First-principles data

Task: estimate the DFT (PBE) result for ordered Mg0.5Zn0.5O in Pmc21, orthorhombic.
Answer: cell volume per atom 12.3 Å^3/atom

As measured, Ag (Fm-3m) has a volume of 17.05 Å³/atom (293 K, diffraction).
Q: What does MACE-MPA-0 (machine-learned potential) give for Ag?
A: The cell volume per atom is 18.0 Å^3/atom.

Task: estimate the DFT (PBEsol) result for ordered W0.5Mo0.5O2 in Cmmm, orthorhombic.
Answer: cell volume per atom 10.9 Å^3/atom

Experiment gives MgI2 (P-3m1) a volume of 34.18 Å³/atom (150 K, diffraction).
Q: What does r²SCAN+D3(BJ) give for CdI2-type MgI2?
A: The cell volume per atom is 34.3 Å^3/atom.

Task: estimate the DFT (PBEsol) result for FeB-type TiSi in Pnma.
Answer: cell volume per atom 14.5 Å^3/atom

Q: What does DFT-LDA give for ordered In0.375Al0.125Ga0.5As in Pm, monoclinic?
A: The cell volume per atom is 24.1 Å^3/atom.

Experimentally, LaB2C2 (P4/mbm) has a volume of 11.55 Å³/atom (diffraction).
Task: estimate the SevenNet-0 (machine-learned potential) result for LaB2C2 in P4/mbm, tetragonal.
Answer: cell volume per atom 11.6 Å^3/atom

Task: estimate the rev-vdW-DF2 result for ordered TaTe1.5S0.5 in P3m1, trigonal.
Answer: cell volume per atom 25.6 Å^3/atom

Q: What does EAM (force field) give for Fe4Co2NiPd in Pmma, orthorhombic?
A: The cell volume per atom is 12.0 Å^3/atom.

Q: What does DFT (PBEsol) give for Y3Si2I in P-3m1?
A: The cell volume per atom is 26.2 Å^3/atom.

Task: estimate the DFT (PBE) result for LuSi2NbO8 in I-4m2, tetragonal.
Answer: cell volume per atom 10.9 Å^3/atom

Task: estimate the PBE+D3(BJ) result for In3Al2GaSe6 in Cm.
Answer: cell volume per atom 23.8 Å^3/atom

Q: What does DFT (PBEsol) give for PtCuTeS in I-4m2, tetragonal?
A: The cell volume per atom is 17.8 Å^3/atom.

Task: estimate the PET-OMAD-S+D3(BJ) (machine-learned potential) result for BiInSe2Te in R3m.
Answer: cell volume per atom 26.4 Å^3/atom

Experimentally, CeS (Fm-3m) has a volume of 24.11 Å³/atom (diffraction).
Q: What does SevenNet-0 (machine-learned potential) give for CeS in Fm-3m, cubic?
A: The cell volume per atom is 23.0 Å^3/atom.

Task: estimate the PET-OMat-S (machine-learned potential) result for L12 Fe3Ni.
Answer: cell volume per atom 11.6 Å^3/atom

Task: estimate the DFT (PBE) result for ordered Ga0.5Al0.5P0.5Sb0.5 in R3m, rhombohedral.
Answer: cell volume per atom 25.1 Å^3/atom

Q: What does DFT (PBEsol) give for Nb2WCo9 in R3m, rhombohedral?
A: The cell volume per atom is 11.4 Å^3/atom.

Task: estimate the PBE+D3(BJ) result for ordered Cd0.25Zn0.75S0.75Te0.25 in Pmm2, orthorhombic.
Answer: cell volume per atom 23.1 Å^3/atom

When CdTiO3 (R-3) is measured, the volume is 11.85 Å³/atom (diffraction).
Task: estimate the DFT (PBEsol) result for ilmenite-type CdTiO3.
Answer: cell volume per atom 11.8 Å^3/atom

Q: What does DFT-LDA give for ordered Sc2Mg0.5Zn0.5O4 in F-43m, cubic?
A: The cell volume per atom is 11.4 Å^3/atom.

Task: estimate the optB88-vdW result for ordered Sr0.5Ca0.5TiO3 in Fm-3m, cubic.
Answer: cell volume per atom 11.9 Å^3/atom

Task: estimate the PET-OMat-S (machine-learned potential) result for YIn3N4 in Pm-3m, cubic.
Answer: cell volume per atom 13.6 Å^3/atom

Task: estimate the DFT (PBE) result for Li4ZnCdCl8 in F-43m.
Answer: cell volume per atom 21.3 Å^3/atom

Q: What does DFT (PBEsol) give for Si4Ge3C in P3m1, trigonal?
A: The cell volume per atom is 18.6 Å^3/atom.

Measurements on Mg (P63/mmc) find a volume of 23.79 Å³/atom (diffraction).
Q: What does r2SCAN meta-GGA give for hcp Mg in P63/mmc, hexagonal?
A: The cell volume per atom is 22.5 Å^3/atom.

Experimentally, HfSiO4 (I41/amd) has a volume of 10.73 Å³/atom (diffraction).
Task: estimate the DFT (PBEsol) result for HfSiO4 in I41md, tetragonal.
Answer: cell volume per atom 10.2 Å^3/atom

Task: estimate the RPBE result for CaCdNi5Zn5 in P3m1, trigonal.
Answer: cell volume per atom 15.2 Å^3/atom

Q: What does r2SCAN meta-GGA give for ordered Hf0.5Ti0.5SnS4 in C2/m, monoclinic?
A: The cell volume per atom is 22.7 Å^3/atom.

Task: estimate the DFT (PBE) result for HfZrTiWSi8 in P2.
Answer: cell volume per atom 15.1 Å^3/atom

Q: What does DFT (PBEsol) give for CuInF4 in C2/m, monoclinic?
A: The cell volume per atom is 14.0 Å^3/atom.

Task: estimate the r2SCAN meta-GGA result for 2H-GaSb.
Answer: cell volume per atom 28.8 Å^3/atom